Simulation summary

DFT-PBEsol predicts that trigonal HfNbMoN3 (hafnium niobium molybdenum nitride) (P312) has a computed band gap of 0.00 eV. PBEsol0 predicts that Hg2ZnSeTe2 (Imm2) (at 6 GPa) has a computed band gap of 1.15 eV. PBEsol0 predicts that AlB2N3 (I-4m2) (at 4.5 GPa) has a computed band gap of 5.20 eV. DFT-HSE06 predicts that Cu3Nb2O8 (P-1) (remark: not the ground state) has a computed band gap of 2.92 eV. Measurements on Cu3Nb2O8 (P-1) find a band gap of 2.5 eV (film, 145 nm, 295 K, UV-vis absorption edge). DD-r2SCANH predicts that rhombohedral CuCNTe (R3m) has a computed band gap of 2.76 eV. TASK predicts that orthorhombic Au3Zn2Al intermetallic (Cmmm) (under 5 GPa pressure) has a computed band gap of 0.00 eV. LAK gives zinc blende AlAs a computed band gap of 2.19 eV. Experiment gives it a band gap of 2.16 eV (approximate). DFT-HSE06 gives MgYIr2Ga2 (P-3m1) (+2% biaxial strain in the (0001) plane, other dimensions held) a computed band gap of 0.00 eV. DFT-HSE06 predicts that Ti4PAsBiSb (P2/m) (-1.5% biaxial strain in the (001) plane) has a computed band gap of 0.00 eV. mTASK predicts that rhombohedral InAl3As2Sb2 (R3m) (-1.5% biaxial strain parallel to (0001)) has a computed band gap of 1.69 eV. DFT-HSE06 gives monoclinic ordered La3As1.5P0.5 (Cm) (+1.5% strain applied along the [100] axis) a computed band gap of 0.00 eV. DFT-HSE06 gives tetragonal Zn2SnSiN4 (I-4) (+1% biaxial strain parallel to (001)) a computed band gap of 2.71 eV. DFT-HSE06 predicts that AlB2-type TaB2 (P6/mmm) (-3% strain applied along the [11-20] axis) has a computed band gap of 0.00 eV. In experiments on unstrained TaB2 (P6/mmm), the band gap is 0 eV (metallic, no gap). r2SCAN+D4 predicts that hexagonal Sr2Ag2PAs (P-6m2) (under 1 GPa pressure) has a computed band gap of 0.41 eV. r2SCAN+D3(BJ)-ATM gives Pd2Ga2Ge (P-3m1) a computed band gap of 0.00 eV. DFT-HSE06 predicts that monoclinic ZnTeO4 (P2/c) (+3.6% biaxial strain in (010), no Poisson relaxation) has a computed band gap of 2.53 eV. DFT-HSE06 gives tetragonal DyCoSi3 (dysprosium cobalt silicide) (I4mm) (fixed DyIrSi3 cell) a computed band gap of 0.00 eV. DFT-PBEsol gives rhombohedral Ba2AgP (barium silver phosphide) (R3m) a computed band gap of 0.76 eV. DD-RSH-CAM predicts that tetragonal InGa2P3 (indium gallium phosphide) (I-4m2) has a computed band gap of 1.99 eV. DFT-r2SCAN predicts that tetragonal Mg2Zn3S4Se (I-4m2) has a computed band gap of 2.96 eV. DFT-HSE06 gives tetragonal LaPd4Zn2 intermetallic (I4/mmm) a computed band gap of 0.00 eV. r2SCAN+D3(BJ) gives orthorhombic LaIBr2 (Cmc2_1) a computed band gap of 2.98 eV. HSEsol gives rhombohedral Bi2Se3 (R-3m) (-1.5% strain applied along the [0001] axis) a computed band gap of 0.64 eV. In experiments on unstrained Bi2Se3 (tetradymite, R-3m), the band gap is 0.27 eV (298 K). HISS gives trigonal LiSrCuF6 (lithium strontium copper fluoride) (P312) a computed band gap of 5.14 eV. DFT-HSE06 predicts that tetragonal Rb5NaO2Te (P4/mmm) has a computed band gap of 1.62 eV. DFT-HSE06 predicts that monoclinic KRbI2O6 (Pm) has a computed band gap of 3.96 eV. DD-r2SCANH+SOC predicts that monoclinic Sr2InTaO6 (strontium indium tantalum oxide) (C2/m) has a computed band gap of 6.75 eV. In experiments on Sr2InTaO6 (P21/c), the band gap is 3.84 eV (powder, diffuse reflectance). DFT-r2SCAN predicts that Bi2Ti4O11 (C2/m) has a computed band gap of 2.51 eV. Measurements on Bi2Ti4O11 (monoclinic, C2/c) find an optical gap of 3.24 eV (powder, UV-Vis diffuse reflectance). HISS predicts that monoclinic KNaYScTe4 (P2/m) has a computed band gap of 2.04 eV. HSE03 gives BaSnZnSb2 (Cmc21) (at 3 GPa) a computed band gap of 0.00 eV. PBEsol0 predicts that tetragonal ZnAg2SiTe4 (I-42m) has a computed band gap of 1.48 eV. HSE12s predicts that monoclinic ZrTe2S (P2_1/m) has a computed band gap of 0.00 eV.